Simulation summary

YScSe3 (space group Cmcm) by r²SCAN → shear modulus of elasticity 31 GPa, elastic modulus (E) 82 GPa
thenardite-type silver(I) sulfate by HSE → calculated band gap 3.01 eV [lab value: band gap = 3.86 eV (orthorhombic, powder, 300 K, UV-vis-NIR diffuse reflectance)]